Computed values

When In5GaN6 (P3m1, No. 156) ((0001) plane strained biaxially by +3%) is calculated with DFT-PBEsol, the volume is 15.4 Å³ per atom. We ran CHGNet 0.3.0 (machine-learned potential) on cubic CsPbBr3 (Pm-3m) and found that its bulk modulus is 19 GPa. As measured, CsPbBr3 (orthorhombic perovskite, Pnma) has a bulk modulus of 17.5 GPa (300 K, high-pressure synchrotron powder XRD). When CuZn (R-3m, No. 166) is calculated with PBE+D3, the density of states within about 0.2 eV of the Fermi level is 0.271 states/eV per atom and the mean Fermi velocity is 11.62 10⁵ m/s. We ran DFT-PBEsol on Sc3InN4 (Cmmm) and found that its volume is 11.6 Å³ per atom.